Calculated properties

| crystal | space group | system | functional | remark | result | experiment |
|---|---|---|---|---|---|---|
| BiSbTe3 | P2/m | - | PBE+D3(BJ) | - | volume 33 Å³ per atom | - |
| trigonal ordered In0.5Ga0.5Se0.75Te0.25 | P3m1, #156 | Mn at the In position (Mn_In) (site 1 of 2), site fraction 1/8 | rSCAN | doubtful: it includes the strain energy of another functional's geometry | substitution energy 0.5 eV | - |
| cubic Ag | Fm-3m, #225 | - | EAM (force field) | - | volume 17 Å³ per atom | volume 16.87 Å³/atom (diffraction) |
| orthorhombic InLiSe2 (010) surface | - | 4.3-Å-thick slab | r2SCAN+rVV10 | - | ionization potential 6.4 eV | - |
| rhombohedral ordered Cd0.2Zn0.8Te (11-20) surface | R3m, #160 | 4.3-Å-thick slab | LDA | - | calculated band gap 2.5 eV | - |
| InGaTe2 | R-3m | (11-20) surface, 8.5 Å film | PBEsol | - | work function 4.6 eV | - |
| hexagonal ordered InGa0.5Al0.5O3 | P-6m2, #187 | - | PBEsol | - | elastic constant C13 135.9 GPa; elastic constant C33 298.1 GPa; elastic constant C44 101.9 GPa | - |
| trigonal hafnium telluride HfTe2 | P-3m1, #164 | 2D slab, 3 ML | PBE+D3(BJ) | - | density of states within about 0.2 eV of the Fermi level 0.278 states/eV per atom | - |